Calculated properties

trigonal AlGaAs2 [P3m1, trigonal] was studied in r2SCAN, where its calculated band gap equals 1.19 eV.
Within r2SCAN+D3(BJ), tetragonal SnPbCs2Br6 [P4/mmm, tetragonal] (P4/mmm-type order, 67% pairs of dissimilar atoms) is found to have a calculated band gap of 1.26 eV.
Within MACE-MPA-0 (machine-learned potential), orthorhombic GaIn4P4As [Imm2, orthorhombic] is found to have a lowest optical phonon at the zone centre (negative if imaginary) of 50.59 cm⁻¹.
cubic NbCsSe3 [Pm-3m, cubic] was studied in SevenNet-0 (machine-learned potential), where its volume equals 28.3 Å³ per atom.
Experimentally, unstrained InLa3N (Pm-3m) has a volume of 26.96 Å³/atom (diffraction). Within PBEsol, inverse perovskite InLa3N (biaxially strained by -1% in the (001) plane) is found to have a volume of 25.6 Å³ per atom.
GeTi3O8 [C222] was studied in GFN1-xTB (tight binding), where its volume equals 10.2 Å³ per atom.
rhombohedral Hf3Si3N8 [R3, rhombohedral] was studied in PET-OMat-S+D3(BJ) (machine-learned potential), where its lowest optical phonon at the zone centre (negative if imaginary) equals 82.38 cm⁻¹.
Within PBEsol, Ni6SiGe2 [P-6] is found to have a formation energy of -0.43 eV per atom.
Within r2SCAN, trigonal Zr2NbO6 [P-3m1, trigonal] (under biaxial strain of +3.6% in the (0001) plane, other dimensions fixed) is found to have an energy relative to the unstrained cell of 44.94 meV/atom and a mean in-plane stress, positive in tension of 17.43 GPa.
rhombohedral GeBiSbTe4 [R3m, rhombohedral] was studied in rev-vdW-DF2, where its volume equals 31.8 Å³ per atom.
L10 PtCo [P4/mmm, tetragonal] (NM calculation) was studied in rSCAN (remark: doubtful: it includes the strain energy of another functional's geometry), where its energy relative to the ferromagnetic start equals 680.0 meV per Co atom.
Within HSE06@PBE, Rb2AgTaS4 [Fddd] is found to have a calculated smallest direct gap of 3.715 eV.
Within GFN1-xTB (tight binding), Co4GeSi3 [R3] (at 4.5 GPa) is found to have a volume of 11.3 Å³ per atom.
KNaCo4Se4 [C2/m] was studied in PBE, where its shortest distance from Co to its first shell of neighbours equals 2.334 Å and its longest distance from Co to its first shell of neighbours equals 2.363 Å.
monoclinic FeMnOS [Pm, monoclinic] was studied in MACE-MPA-0 (machine-learned potential), where its volume equals 16.6 Å³ per atom.
Within GLLB-SC, Ruddlesden-Popper ZrSr2O4 (under biaxial strain of -4.5% in the (001) plane, other dimensions fixed) (remark: doubtful) is found to have a mean electron effective mass of 0.57 electron masses.